{"formula": "Y2S3", "sg": "Fddd", "xc": "r²SCANh", "calculated bandgap [eV]": 2.8, "experiment": "Y2S3 (monoclinic, P21/m): band gap 2.58 eV"}
{"formula": "triclinic NaH2S3", "sg": "P1", "xc": "r²SCAN+rVV10", "bulk modulus K [GPa]": 15}
{"formula": "Ca26ThC27Se9", "sg": "P3m1", "xc": "B3LYP", "magnetic moment per atom [μ_B/atom]": 0.0}
{"formula": "rhombohedral Hf5Ta3N12", "sg": "R-3", "xc": "r²SCAN", "bulk modulus K [GPa]": 254}
{"formula": "monoclinic Ag2HgGeSe3S", "sg": "Cm", "xc": "HSE06 with spin-orbit coupling where it matters, averaged at 300 K, over all directions", "average hole effective mass (HSE06) [m_e]": 0.55}
{"formula": "monoclinic Sr9Ge2S8", "sg": "P2", "xc": "HSE06", "calculated bandgap [eV]": 1.7}
{"formula": "tetragonal KAl2PSe2", "sg": "P-4m2", "xc": "HSE06", "calculated minimum direct band gap [eV]": 2.66}
{"formula": "rhombohedral Rb2MgZn2Si2H12", "sg": "R-3m", "xc": "r²SCAN", "magnetic moment per atom [μ_B/atom]": 0.0}
{"formula": "orthorhombic TaNbIr", "sg": "Cmmm", "case": "(001) slab", "xc": "r²SCAN", "remark": "on the Nb6Ir5 side of (001), C next to Nb, H to Nb and Ta", "dissociative chemisorption energy of CH4 with fragments on neighbouring sites at the r²SCAN level [eV]": -1.41}
{"formula": "cubic Zr2Ir6B", "sg": "Fm-3m", "xc": "r²SCAN", "ρ [g/cm³]": 17.01, "decomposition energy (negative if stable) [meV atom⁻¹]": -130, "crystal binding energy relative to isolated atoms [eV/atom]": 7.57, "density of states at the Fermi level [per eV per atom]": 0.36}
{"formula": "Be2GaSi2N5", "sg": "P21", "xc": "r²SCAN", "ρ [g/cm³]": 3.99, "decomposition energy (negative if stable) [meV atom⁻¹]": 38, "crystal binding energy relative to isolated atoms [eV/atom]": 5.58}
{"formula": "cubic beryllium aluminium oxide (BeAl2O4)", "sg": "Fd-3m", "xc": "r²SCAN", "shear modulus μ [GPa]": 167, "Young modulus [GPa]": 402, "experiment": "BeAl2O4 (chrysoberyl): shear modulus 160 GPa (single crystal, 298 K, isotropic aggregate value); BeAl2O4 (Pnma): Young's modulus 446 GPa"}
{"formula": "V8GeSi9As6", "sg": "P4mm", "case": "(001) surface", "xc": "RPBE", "remark": "on the GeSiAs2 side of (001), next to V", "DFT-RPBE H2 dissociation barrier starting from the gas-phase molecule [eV]": 0.74, "DFT-RPBE transition state energy for dissociative chemisorption of H2 [eV]": 0.74}
{"formula": "orthorhombic RaLaSiO2N2H", "sg": "Pnma", "xc": "r²SCAN+rVV10", "E_f [eV/atom]": -2.1}
{"formula": "cubic Ni3ZnN", "sg": "Pm-3m", "case": "(100) slab, sites: 1", "xc": "RPA, on RPBE's structures", "hydrogen adsorption energy in the random phase approximation [eV]": -0.48}
{"formula": "TiS3", "sg": "P21/m", "xc": "r²SCAN+rVV10", "volume per atom [Å³ per atom]": 19, "experiment": "volume 18.12 Å³/atom (293 K, diffraction)"}
{"formula": "tetragonal TiHg", "sg": "P4/nmm", "xc": "r²SCAN", "bulk modulus K [GPa]": 105}
{"formula": "Cs2CuP", "sg": "Cmcm", "xc": "HSE06", "calculated minimum direct band gap [eV]": 1.79, "calculated band gap including spin-orbit coupling [eV]": 1.57}
{"formula": "tetragonal Ba2InAs2F", "sg": "I-42d", "xc": "r²SCAN+rVV10", "volume per atom [Å³ per atom]": 28}
{"formula": "orthorhombic Sr2LaMoO5N", "sg": "Cmc21", "xc": "r²SCAN", "volume per atom [Å³ per atom]": 17}
{"formula": "trigonal Co2NiPt4Cu2", "sg": "P-3m1", "xc": "r²SCAN", "magnetic moment per atom [μ_B/atom]": 0.0}
{"formula": "trigonal Te", "sg": "P3121", "case": "no spin", "xc": "r²SCAN+rVV10", "ρ [g/cm³]": 6.19, "crystal binding energy relative to isolated atoms [eV/atom]": 2.51, "experiment": "Te (P3121): cohesive energy 197 kJ/mol (atomisation energy); Te (hexagonal-rhombohedral, P3121): density 6.24 g/cm³ (293 K)"}
{"formula": "ScNi14Si", "sg": "P4/mmm", "xc": "r²SCAN", "volume per atom [Å³ per atom]": 11}
{"formula": "trigonal Y6AlGe2S14", "sg": "P3", "xc": "r²SCAN", "E_f [eV/atom]": -1.8}
{"formula": "rhombohedral Cs2TiGeO5", "sg": "R3", "xc": "r²SCAN", "magnetic moment per atom [μ_B/atom]": 0.0}
{"formula": "hexagonal GeSi2", "sg": "P-6m2", "xc": "r²SCAN", "E_f [eV/atom]": 0.0}
{"formula": "monoclinic La2PdGe", "sg": "P21/m", "case": "(100) slab", "xc": "r²SCAN", "WF [eV]": 2.6}
{"formula": "orthorhombic RhIrGe", "sg": "Pnma", "xc": "r²SCAN", "volume per atom [Å³ per atom]": 14}
{"formula": "α-caesium chloride", "xc": "r²SCAN+rVV10", "calculated bandgap [eV]": 5.8, "experiment": "band gap 8.3 eV (CsCl type, mostly low-temperature values)"}
{"formula": "rhombohedral BaLa12Sn2TcO24", "sg": "R-3", "xc": "r²SCAN", "ρ [g/cm³]": 6.09, "decomposition energy (negative if stable) [meV atom⁻¹]": 109, "crystal binding energy relative to isolated atoms [eV/atom]": 6.45}
{"formula": "trigonal yttrium oxide carbodiimide (Y2O2(CN2))", "sg": "P-3m1", "xc": "G0W0 from r²SCAN", "calculated difference between the direct and fundamental G0W0 band gaps without excitonic effects [eV]": 0.03}
{"formula": "triclinic Cu14Hg6CdIn13BS35", "sg": "P1", "xc": "r²SCANh", "ρ [g/cm³]": 5.31, "decomposition energy (negative if stable) [meV atom⁻¹]": 28}